formula	symmetry	case	functional	remark	result	observed
ordered SnSe₀.₅Te₀.₅	R3̄m	sulfur substitutional on selenium, substitution level 1/7	LDA	-	calculated energy of the lowest unoccupied state relative to the highest occupied state 0.035 eV	-
AlBN₂(010) surface	Pmc2₁	20.1 Å thick	r2SCAN	-	mean nearest-neighbour distance 1.657 Å; separation of the film's two opposite outermost atomic planes 18.14 Å; minimum atomic pair distance r_min 1.557 Å	-
zinc-blende GaAs	F-43m	-	MACE-MPA-0+D3(BJ) (machine-learned potential)	-	V/N 22.8 Å³/atom	volume = 22.59 Å³/atom (diffraction)
F₄PbSr(112̄0) surface	R3̄m	4.1 Å thick	PBEsol	-	mean nearest-neighbour distance 2.326 Å; separation of the film's two opposite outermost atomic planes 2.234 Å; minimum atomic pair distance r_min 2.281 Å	-
gamma-germanium nitride	-	aluminum substitutional on germanium (4-fold site), substitution level 1/12	PBE	doubtful: it includes the strain energy of another functional's geometry	substitution energy E_sub -1.14 eV	-
Ag₂As₂Ba(100) surface	I4/mmm	9.0 Å thick	PET-MAD-S 1.6 (machine-learned potential)	-	surface energy σ 0.80 J m⁻²	-
ordered Sr₀.₅Ca₀.₅Te(110) surface	P4/mmm	12.9 Å thick	r2SCAN	-	surface energy σ 0.33 J m⁻²	-
Zn2SSe	Pmc21	(010) surface, 6.8 Å film	LDA	-	surface energy σ 0.54 J m⁻²	-
GaAl3As3Sb	Cm	(010) surface, 4.1 Å film	LDA	-	valence band maximum below the vacuum level 5.57 eV	-
CN₄Ti₅	R3̄m	oxygen substitutional on nitrogen (site 2 of 2), 25% O substitution	PBE	-	electronic density of states near the Fermi level (within about 0.4 eV) 0.457 states/eV per atom	-
ordered In₀.₅Ga₀.₅S	P3m1	atomically thin sheet, 1L	LDA	doubtful	valence band maximum below the vacuum level 6.27 eV	-
PdS2	-	neutral Pd vacancy in a sheet, 24-atom cell	PBEsol	-	work function Φ 5.49 eV	-
HfSeTe	P3m1	atomically thin sheet, 1L	r2SCAN+D3(BJ)	-	electron affinity χ 4.70 eV	-
spinel cadmium chromium selenide	Fd3̄m	neutral selenium self-interstitial, calculated in a cell of 28 atoms	PBE0	doubtful: the moment doesn't fit the electron count, so bands are partly filled on this k-mesh	calculated max. energy gap near EF 0.228 eV; calculated energy of the lowest unoccupied state relative to the highest occupied state 0.000 eV; M_tot per cell 23.5 Bohr magnetons; maximum local spin moment 3.200 Bohr magnetons	undoped CdCr2Se4 (spinel, Fd-3m): optical gap = 1.3 eV (298 K)
romarchite (tin monoxide)	-	-	PBEsol	-	electronic density of states near the Fermi level (within about 0.4 eV) 0.048 states/eV per atom	-
ordered Ge₂.₅Si₀.₅N₄	I4̄	neutral missing nitrogen atom (next to 3 Ge), calculated in a cell of 28 atoms	PBEsol	doubtful: the moment doesn't fit the electron count, so bands are partly filled on this k-mesh	M_tot per cell 0.817 Bohr magnetons; maximum local spin moment 0.068 Bohr magnetons	-
arsenic triselenide (As₂Se₃)	R3̄m	atomically thin sheet, 1L	HSE06+D3(BJ)	-	calculated band-gap energy 1.23 eV	bulk As2Se3 (amorphous): optical gap = 1.76 eV (298 K, Tauc gap)
ε-dititanium nitride(001) surface	-	4.5 Å thick	rVV10	-	work function Φ 3.78 eV	-
Y4Sb2S3	P-6m2	Ge substituting for Sb (site 1 of 2), 25% Ge	HSEsol	doubtful	M_tot per cell 0.012 Bohr magnetons; maximum local spin moment 0.004 Bohr magnetons	-
Bi3AsSb4Se6Te6	Pm	-	PBE+D3(BJ)	-	calculated band-gap energy 0.26 eV	-
ScInN2	P4/mmm	-	MS2	-	bulk modulus B 195 GPa	-
half-Heusler CuMgSn(110) surface	-	4.4 Å thick	PBE	doubtful	electronic density of states near the Fermi level (within about 0.2 eV) 0.550 states/eV per atom	-
SnSi3	Pmma	(100) surface, 4.0 Å film, hydrogen-capped	PET-MAD-S 1.6 (machine-learned potential)	-	excess energy per unit surface area vs. the bulk and free H₂ molecules 0.269 J m⁻²	-
Mg2CdZnO4	P3m1	Cl substituting for O (next to 1 Mg and 3 Zn), 25% Cl	PBEsol	-	a 3.398 Å; c 12.31 Å; doped-site bond distance d_avg, averaged over the 4 nearest neighbours 2.577 Å; change in average atomic volume 19.73 %	-
AsGaInP	Pmm2	neutral antisite arsenic on the phosphorus sublattice, 32-atom cell, μi = μi(pure element)	r2SCAN	-	ΔEf 0.03 eV	-
InN₃ScY	-	(010)-oriented slab, ≈7-Å-thick layer with the outermost Y substituted by Al, indices in the ordered crystal's lattice basis	HSE06	-	calculated minimum direct band gap 1.907 eV	-
beta-silicon nitride(0001) surface	-	7.3 Å thick	PBE	-	valence band maximum below the vacuum level 5.76 eV	-
Ge₄SiSn(010) surface	Imm2	6.2 Å slab, dangling bonds saturated with H	PBEsol	-	z_max − z_min of the non-H nuclei in the slab 4.125 Å; closest contact distance among atoms other than hydrogen 2.427 Å	-
MoS₆W₂	Cm	atomically thin sheet, 3L	rev-vdW-DF2	-	calculated band-gap energy 1.07 eV	-
Ga6InAlN8	P-42m	neutral N vacancy (next to 3 Ga and 1 In), 32-atom cell	PBEsol	doubtful: the moment doesn't fit the electron count, so bands are partly filled on this k-mesh	M_tot per cell 0.762 Bohr magnetons; maximum local spin moment 0.096 Bohr magnetons	-
ordered Hg₀.₂Zn₀.₈S	R3m	-	Stillinger-Weber (force field)	-	lowest q = 0 optical phonon frequency ν_opt (minus sign if imaginary) 38.15 1/cm	-
CdPbS₂(101̄0) surface	R3̄m	5.8 Å thick	PET-MAD-S 1.6 (machine-learned potential)	-	surface energy σ 0.52 J m⁻²	-